First-principles data

B1 yttrium bismuthide by LDA (remark: doubtful: it includes the strain energy of another functional's geometry) => E_form -1.00 eV/atom; vs experiment: formation enthalpy -44 kcal/mol (NaCl type)
ordered In0.5Ga0.5Se0.5Te0.5 (R3m), two-dimensional (2D) nanosheet, 1 layer by PET-MAD-S 1.6+D3(BJ) (machine-learned potential) => E_form -0.48 eV/atom
Pt3PdSi2 (C222) by PET-OMat-S (machine-learned potential) => E_form -0.70 eV/atom
RuRhAgAl (F-43m) by PET-OMat-S (machine-learned potential) => E_form -0.04 eV/atom
scandium niobate (C2/c) by MACE-MPA-0 (machine-learned potential) => E_form -3.14 eV/atom
TaNb7N8 (Pmm2) by SevenNet-l3i5 (machine-learned potential) => E_form -1.08 eV/atom
Rb4F2BrCl (P4/m) by r2SCAN => E_form -2.43 eV/atom
Ga4BiSb3 (I4mm) by PBE => E_form 0.03 eV/atom
Y2ScInGa2N6 (Cm) by PBEsol => E_form -0.89 eV/atom
TiSnS4 (C2/m), two-dimensional (2D) nanosheet, 1 layer by PET-MAD-S 1.6 (machine-learned potential) (remark: doubtful: it includes the strain energy of another functional's geometry) => E_form -0.97 eV/atom
MgSn3O4 (I4mm), two-dimensional (2D) nanosheet, 1 layer by rev-vdW-DF2 => E_form -1.61 eV/atom
demicheleite-(I) (bismuth sulfoiodide) by r2SCAN => E_form -0.56 eV/atom; vs experiment: formation enthalpy -121.2 kJ/mol (powder, 298 K, EMF with an ionic-liquid electrolyte)